Simulation summary

formula  space group  theory  result  experiment
BaNd2PtO5  P4/mbm  r2SCAN meta-GGA  frequency of the strongest Raman-active phonon 177 1/cm; area percentage of the strongest Raman peak 51; scattering efficiency of the strongest Raman line 200 ×10⁻⁹ per cm per sr; total Raman scattering efficiency 390 ×10⁻⁹ per cm per sr; average ion-clamped dielectric constant 5.22  -
Fe2VSn  Fm-3m  r2SCAN meta-GGA  frequency of the strongest Raman-active phonon 226 1/cm  -
Mg₂ZnSeS₂  Cmc2₁  r2SCAN meta-GGA  frequency of the strongest Raman-active phonon 280 1/cm; area percentage of the strongest Raman peak 19; scattering efficiency of the strongest Raman line 16 ×10⁻⁹ per cm per sr; total Raman scattering efficiency 86 ×10⁻⁹ per cm per sr; average ion-clamped dielectric constant 4.44  -
β-tellurium(IV) oxide  Pbca  r2SCAN+rVV10 and r2SCAN  frequency of the strongest Raman-active phonon 656 1/cm; area percentage of the strongest Raman peak 23; scattering efficiency of the strongest Raman line 1100 ×10⁻⁹ per cm per sr; total Raman scattering efficiency 4900 ×10⁻⁹ per cm per sr; average ion-clamped dielectric constant 4.83  TeO2 (alpha, tetragonal paratellurite, P41212): electronic permittivity 5.38 (single crystal, along c, 300 K, FT-IR reflectance)
AlSb  F-43m  r2SCAN+rVV10 and r2SCAN  frequency of the strongest Raman-active phonon 317 1/cm; area percentage of the strongest Raman peak 100; scattering efficiency of the strongest Raman line 1800 ×10⁻⁹ per cm per sr; total Raman scattering efficiency 1800 ×10⁻⁹ per cm per sr; average ion-clamped dielectric constant 10.15  electronic permittivity 10.24 (zincblende, from refractive index)
niobium iron antimonide half-Heusler  -  r2SCAN meta-GGA  frequency of the strongest Raman-active phonon 209 1/cm; area percentage of the strongest Raman peak 73; scattering efficiency of the strongest Raman line 9600 ×10⁻⁹ per cm per sr; total Raman scattering efficiency 13000 ×10⁻⁹ per cm per sr; average ion-clamped dielectric constant 22.03  -
Li₃AlGeO₅  Pna2₁  r2SCAN meta-GGA  frequency of the strongest Raman-active phonon 505 1/cm; area percentage of the strongest Raman peak 14; scattering efficiency of the strongest Raman line 21 ×10⁻⁹ per cm per sr; total Raman scattering efficiency 150 ×10⁻⁹ per cm per sr; average ion-clamped dielectric constant 2.77  -
CdZnS2  I-42d  r2SCAN meta-GGA  frequency of the strongest Raman-active phonon 288 1/cm; area percentage of the strongest Raman peak 37; scattering efficiency of the strongest Raman line 100 ×10⁻⁹ per cm per sr; total Raman scattering efficiency 280 ×10⁻⁹ per cm per sr; average ion-clamped dielectric constant 5.49  -
beta-barium metaphosphate  -  r2SCAN meta-GGA  frequency of the strongest Raman-active phonon 1157 1/cm; area percentage of the strongest Raman peak 23; scattering efficiency of the strongest Raman line 48 ×10⁻⁹ per cm per sr; total Raman scattering efficiency 200 ×10⁻⁹ per cm per sr; average ion-clamped dielectric constant 2.66  -
Sr₂ZnP₂  Cmc2₁  r2SCAN+rVV10 and r2SCAN  frequency of the strongest Raman-active phonon 112 1/cm; area percentage of the strongest Raman peak 31; scattering efficiency of the strongest Raman line 860 ×10⁻⁹ per cm per sr; total Raman scattering efficiency 2700 ×10⁻⁹ per cm per sr; average ion-clamped dielectric constant 8.26  -
CuAuAl₂O₄  P6̄m2  r2SCAN meta-GGA  frequency of the strongest Raman-active phonon 738 1/cm; area percentage of the strongest Raman peak 65; scattering efficiency of the strongest Raman line 490 ×10⁻⁹ per cm per sr; total Raman scattering efficiency 750 ×10⁻⁹ per cm per sr; average ion-clamped dielectric constant 6.51  -
HfGe₂O₆  C2/c  r2SCAN meta-GGA  frequency of the strongest Raman-active phonon 392 1/cm; area percentage of the strongest Raman peak 20; scattering efficiency of the strongest Raman line 76 ×10⁻⁹ per cm per sr; total Raman scattering efficiency 370 ×10⁻⁹ per cm per sr; average ion-clamped dielectric constant 3.19  -
RuAsP  Pmn2₁  r2SCAN meta-GGA  frequency of the strongest Raman-active phonon 259 1/cm; area percentage of the strongest Raman peak 33; scattering efficiency of the strongest Raman line 4800 ×10⁻⁹ per cm per sr; total Raman scattering efficiency 15000 ×10⁻⁹ per cm per sr; average ion-clamped dielectric constant 18.85  -
AgCu2TaSe4  P-42m  r2SCAN+rVV10 and r2SCAN  frequency of the strongest Raman-active phonon 241 1/cm; area percentage of the strongest Raman peak 49; scattering efficiency of the strongest Raman line 1900 ×10⁻⁹ per cm per sr; total Raman scattering efficiency 4000 ×10⁻⁹ per cm per sr; average ion-clamped dielectric constant 6.22  -
BaTi6O13  P-1  r2SCAN meta-GGA  frequency of the strongest Raman-active phonon 140 1/cm; area percentage of the strongest Raman peak 10; scattering efficiency of the strongest Raman line 480 ×10⁻⁹ per cm per sr; total Raman scattering efficiency 4900 ×10⁻⁹ per cm per sr; average ion-clamped dielectric constant 5.62  -
BaMg₅As₄  P3̄m1  r2SCAN meta-GGA  frequency of the strongest Raman-active phonon 291 1/cm; area percentage of the strongest Raman peak 30; scattering efficiency of the strongest Raman line 840 ×10⁻⁹ per cm per sr; total Raman scattering efficiency 2800 ×10⁻⁹ per cm per sr; average ion-clamped dielectric constant 8.50  -